Computed values

compound & space group & case & method & remark & IP [eV] & lab value \\
\hline
MgC2 & I4/mmm & (001) surface, 16.9 Å film & SCAN & - & 7.0 & - \\
ScGaN2 & R-3m & (10-10) surface, 5.4 Å film & optB88-vdW & - & 3.9 & - \\
ε-GaTe & P-6m2 & sheet, 2 layers & r²SCAN+D3(BJ) & - & 5.1 & GaTe (C2/m): ionisation energy 4.95 eV \\
As$_2$GaIn$_2$Sb & P3m1 & (11-20) slab, 4.4 Å thick layer & PBE+D3(BJ) & - & 5.0 & - \\
quartz (silica) & P3$_2$21 & (0001) slab, 5.5 Å thick layer & PBE0@PBE & - & 10.0 & SiO2 (amorphous): ionisation energy 9.4 eV \\
AlO$_6$ScY$_2$ & P-6m2 & (11-20) slab, 3.5 Å thick layer & PBE & - & 5.9 & - \\
GaSe & P-6m2 & sheet, 2 layers & PBE+D3(BJ) & - & 5.5 & GaSe (P-6m2): ionisation energy 5.4 eV (ultraviolet photoemission in ultrahigh vacuum) \\
rhombohedral germanium selenide & - & free-standing 2D crystal, thickness 1 layer & rSCAN & doubtful & 6.0 & GeSe (orthorhombic (GeS-type, Pnma)): ionisation energy 5.47 eV (photoemission) \\
tetragonal rutile tin dioxide & - & (001) slab, 8.0 Å thick layer & PBE+D3 & - & 6.4 & SnO2 (rutile, P42/mnm): ionisation energy 8.5 eV \\
beta-silicon nitride & - & (0001) slab, 5.9 Å thick layer & PBE+D3(BJ) & - & 6.4 & - \\
SnO (tin monoxide) & Pmn2$_1$ & free-standing 2D crystal, thickness 1 layer & r²SCAN+rVV10 & - & 5.7 & SnO (P4/nmm): ionisation energy 4.65 eV (film, p-type, measured in air, photoelectron spectroscopy in air) \\
Al$_2$CO (aluminum monoxycarbide) & P-6m2 & (11-20) slab, 8.6 Å thick layer & r²SCAN+rVV10 & - & 5.3 & - \\
HfSe$_8$Sn$_3$ & P2/m & free-standing 2D crystal, 2L & PBE & - & 5.7 & - \\
Ge$_5$Si & Imm2 & (010) slab, 6.0 Å layer with hydrogen surface passivation & LDA & - & 4.8 & - \\
c-silicon & - & (111) slab, 9.5 Å layer with hydrogen surface passivation & HSE06@PBE & - & 5.2 & - \\
Cl$_6$Li$_2$Re & - & neutral Re-on-Li antisite defect in a sheet, supercell of 36 atoms & PBE & - & 5.5 & - \\